- cubic Mg3Y2As4 in P-43m, -0.75% biaxial strain in the (001) plane: DFT-LDA volume 27.6 Å3/atom
- TiRuIrAl in P4mm, at 3 GPa: PET-OMat-S+D3(BJ) (machine-learned potential) volume 13.6 Å3/atom
- tetragonal Pb2SnTiO6 in P4/mmm: r2SCAN+rVV10 volume 12.7 Å3/atom
- tetragonal KBiHf2O6 in I-42m: LAK volume 13.7 Å3/atom
- hexagonal LaPd5 in P6/mmm: PET-OMAD-S (machine-learned potential) volume 18.2 Å3/atom; vs experiment: volume 17.97 Å³/atom (diffraction)
- C11b Cr2Al in I4/mmm, +1% uniaxial strain along [110]: GGA-PBEsol volume 12.3 Å3/atom
- rhombohedral Pd4Se3S5 in R3, +0.8% biaxial strain in the (0001) plane: PET-OMAD-S (machine-learned potential) volume 17.9 Å3/atom
- orthorhombic Sc5Ni4Si2P4 in Immm: GGA-PBE volume 14.8 Å3/atom